Crystal & Symmetry & System & Theory & Volume [Å³/atom] & experimental value \\
\hline
OsTcTa$_{2}$ & No. 225 & - & r²SCAN & 15.9 & - \\
Sn8TaNb7O28 & Cm & - & r2SCANh & 14.2 & - \\
Y$_{4}$TeS$_{2}$ & No. 63 & - & r²SCAN & 24.7 & - \\
Ga$_{16}$AsN$_{15}$ & No. 229 & - & r2SCANh & 9.8 & - \\
NbSbO$_{5}$ & No. 15 & - & r²SCAN & 12.2 & - \\
RuMnSr$_{3}$O$_{7}$ & No. 107 & - & r²SCAN & 12.7 & - \\
InZnAgTe$_{3}$ & No. 8 & - & HSEsol & 31.1 & - \\
HgCuAgSiS$_{4}$ & No. 7 & no spin & r2SCAN+rVV10 & 20.4 & - \\
Zr2RhAu3 & P4/mmm & - & r²SCAN & 18.3 & - \\
Bi$_{4}$Te$_{3}$Se$_{3}$ & No. 160 & - & r2SCAN+D4 & 32.3 & - \\
CeRhSb & Pnma & - & r2SCAN+rVV10 & 22.2 & volume = 22.53 Å³/atom (293 K, diffraction) \\
Al$_{2}$MgSiN$_{4}$ & No. 121 & - & HSE & 10.5 & - \\
Zr4N & Cmce & - & r²SCAN & 19.5 & - \\
AlFe$_{2}$Tm & No. 194 & - & r²SCAN & 15.9 & - \\
Ba3Sb2O6 & P-1 & - & HSE & 20.6 & volume = 20.26 Å³/atom (diffraction) \\
NaAlMo2O8 & C2/c & - & r2SCAN+rVV10 & 13.6 & volume = 14.07 Å³/atom (diffraction) \\